Calculated properties

SrZn2As2 in P-3m1, No. 164
functional: HSE06
volume per atom: 22.6 A^3/atom

CuBe2GaTe4 in I-42m, No. 121
functional: HSE06
volume per atom: 24.9 A^3/atom

PbGa2Te4 in Cccm, No. 66
functional: r2SCAN+rVV10
volume per atom: 31.8 A^3/atom

orthorhombic magnesium germanium nitride
functional: r2SCAN+rVV10
volume per atom: 11.7 A^3/atom

CdC4O4 in I4/mcm, No. 140
functional: r2SCAN
volume per atom: 10.8 A^3/atom

TiGeO4 in I4_1/amd, No. 141
functional: r2SCAN
volume per atom: 10.5 A^3/atom

HfZr2N4 in Cmcm
functional: r2SCAN
volume per atom: 12.2 A^3/atom

Pt4BeZn3 in P4/mmm, No. 123
functional: r2SCAN
volume per atom: 13.4 A^3/atom

Tm5Ti3N8 in R-3m, No. 166
functional: r2SCAN
volume per atom: 11.9 A^3/atom

Pr3Nd2N4 in P-3m1, No. 164
functional: rev-vdW-DF2
volume per atom: 19.6 A^3/atom

YMoO3 in Pnma
functional: r2SCAN
volume per atom: 12.1 A^3/atom

RbTbCdTe3 in Cmcm
functional: r2SCAN+rVV10
volume per atom: 35.2 A^3/atom

La3AlSe6 in Cmc21
functional: HSE06+D3
volume per atom: 28.0 A^3/atom

V3Zn in Pm-3n
functional: r2SCAN
volume per atom: 13.8 A^3/atom

ordered CdTe0.25Se0.25S0.5 in I-42m, No. 121
functional: HSE06
volume per atom: 28.6 A^3/atom

CoIn8 in P4/nbm, No. 125
functional: r2SCAN
volume per atom: 24.9 A^3/atom

TiV6Mo5 in Cmmm, No. 65
functional: r2SCAN+rVV10
volume per atom: 14.3 A^3/atom

ordered In0.25Ga0.75Te in I422, No. 97
functional: r2SCAN
volume per atom: 29.8 A^3/atom

cobaltite (cobalt sulfarsenide)
functional: r2SCAN+rVV10
volume per atom: 14.2 A^3/atom
measured: volume = 14.49 Å³/atom (diffraction)

BiSb4S8 in F-43m, No. 216
functional: r2SCAN+rVV10
volume per atom: 28.0 A^3/atom

LaReN3 in R-3c, No. 167
functional: r2SCAN
volume per atom: 12.2 A^3/atom

In2AlN3 in Cmc2_1, No. 36
functional: HSE06
volume per atom: 13.5 A^3/atom

CaSb2Te4 in R-3m, No. 166
functional: vdW-DF3-opt2
volume per atom: 32.6 A^3/atom

Zr3NiH in Cmcm
functional: r2SCAN
volume per atom: 16.2 A^3/atom

Fe4Ni15Ge in P4/mmm
functional: r2SCAN
volume per atom: 10.9 A^3/atom

ordered CuIn0.5Al0.5Se0.5S1.5 in P1, No. 1
functional: r2SCAN
volume per atom: 20.5 A^3/atom

PbDy2O2 in I4/mmm
functional: r2SCAN
volume per atom: 20.5 A^3/atom

CaGaSn in P6_3/mmc, No. 194
functional: r2SCAN
volume per atom: 25.6 A^3/atom

ZnFeGe2O6 in C2/c, No. 15
functional: r2SCAN+U
volume per atom: 11.3 A^3/atom

Y2Ni12As7 in P-6
functional: r2SCAN
volume per atom: 13.6 A^3/atom

Ca9Mg4Ni in P6_3/mmc, No. 194
functional: r2SCAN
volume per atom: 32.9 A^3/atom

Zr6C5 in C2/m, No. 12
functional: r2SCAN
volume per atom: 14.3 A^3/atom